First-principles data

Formula  Symmetry  Case  Theory  Result  measured
Mg₆TiO₈  Fm3̄m  -  DFT (PBEsol)  calculated smallest direct gap 3.681 eV  -
Rb₄PdPtH₄  Cmmm  -  hybrid DFT (HSE06)  calculated smallest direct gap 1.806 eV  -
SrZn2F6  C2/m  -1.2% biaxial strain in the (001) plane  DFT (r2SCAN)  calculated smallest direct gap 5.509 eV  -
Y2BiSbTe6  Pm  -  DFT-LDA  calculated smallest direct gap 0.574 eV  -
ScGaF₆  Fm3̄m  -  DD-r2SCANH  calculated smallest direct gap 13.08 eV  -
hexagonal ZnTe  P6₃mc  under biaxial strain of +2.4% in the (0001) plane  r2SCAN0  calculated smallest direct gap 2.983 eV  ZnTe (P63mc): band gap 2.3 eV (nanostructure, micro-photoluminescence of single nanowires at room temperature)
MgCd₃Te₄  Pmm2  -  DD-r2SCANH  calculated smallest direct gap 2.302 eV  -
zircon-type YVO₄  -  -  DD-r2SCANH  calculated smallest direct gap 5.573 eV  band gap 3.8 eV (zircon, single crystal, optical absorption and reflectance)
CsNaPdH₂  I4mm  under biaxial strain of +1.5% in the (001) plane  DFT-LDA  calculated smallest direct gap 0.883 eV  -
MgZn₄Se₃Te₂  R3m  under biaxial strain of +2% in the (0001) plane  DFT (PBEsol)  calculated smallest direct gap 0.605 eV  -
RbScTe₂  P6₃/mmc  under biaxial strain of -0.8% in the (0001) plane  MS2  calculated smallest direct gap 1.747 eV  -
CaSbO₂Cl  P2₁/m  under biaxial strain of +2% in the (001) plane  DD-r2SCANH+SOC  calculated smallest direct gap 6.008 eV  -
Ru₄Al₃In₉  P1  +2.4% (001) biaxial strain, out-of-plane dimension fixed  TPSSh  calculated smallest direct gap 0.911 eV  -
BaCaZnTe₃  Cmcm  -  hybrid DFT (HSE06)  calculated smallest direct gap 2.329 eV  -
ScAlTa₂O₈  Cmmm  -  hybrid DFT (HSE06)  calculated smallest direct gap 3.939 eV  -
Li3N  Pm-3m  +1% uniaxial strain along [001]  TPSS  calculated smallest direct gap 1.558 eV  -
Li₂MgCdN₂  R3m  same cell size and shape as Li₂MgZnN₂  r2SCAN+rVV10  calculated smallest direct gap 1.372 eV  -
Na2SnTeO6  R3  -1% uniaxial strain along [0001]  DD-RSH-CAM  calculated smallest direct gap 6.635 eV  -
Rb₂InBiI₆  R3̄  under biaxial strain of -3.6% in the (112̄0) plane  hybrid DFT (HSE06)  calculated smallest direct gap 0.993 eV  -
AlAs  Pa-3  -  hybrid DFT (HSE06)  calculated smallest direct gap 1.018 eV  AlAs (F-43m): smallest direct gap 3.0 eV (approximate)
InGaAl₂P₄  P4̄m2  -  DFT (r2SCAN)  calculated smallest direct gap 1.986 eV  -
ZrSn₂S₄Se₂  Cm  under biaxial strain of +1.5% in the (010) plane  r2SCAN+D3(BJ)  calculated smallest direct gap 1.262 eV  -
Bi3AlSe6  R3m  -  HSE06+D3(BJ)  calculated smallest direct gap 1.086 eV  -
KAgC2  P4/mmm  -  vdW-DF2  calculated smallest direct gap 2.544 eV  -
Ag₂CdSiTe₄  I4̄2m  -  hybrid DFT (HSE06)  calculated smallest direct gap 1.099 eV; direction-averaged hole mass m_h (harmonic mean) 0.241 m_e  -
BaGeO₃  R3̄  +1% (112̄0) biaxial strain, out-of-plane dimension fixed  HISS  calculated smallest direct gap 6.122 eV  -
LaSbO₄  I4₁/a  -  HISS  calculated smallest direct gap 5.836 eV; direction-averaged hole mass m_h (harmonic mean) 1.165 m_e; G_Hill 50.42 GPa; E_Hill 133.9 GPa; elastic constant C11 218.3 GPa; elastic constant C12 120.1 GPa  -
Al5N2P3  R3m  -  hybrid DFT (HSE06)  calculated smallest direct gap 0.588 eV  -
MgCdHg₂Se₄  Pm  -  DFT (r2SCAN)  calculated smallest direct gap 0.645 eV  -
Mg₃Hg₅S₆Se₂  P3m1  -  HISS  calculated smallest direct gap 0.918 eV; direction-averaged hole mass m_h (harmonic mean) 0.309 m_e  -
GaAl₂P₃  Imm2  -  MS2  calculated smallest direct gap 2.236 eV  -
GeSi₅C₂  Pmm2  [100] axis strained uniaxially by +1.2%  GFN1-xTB (tight binding)  calculated smallest direct gap 0.638 eV  -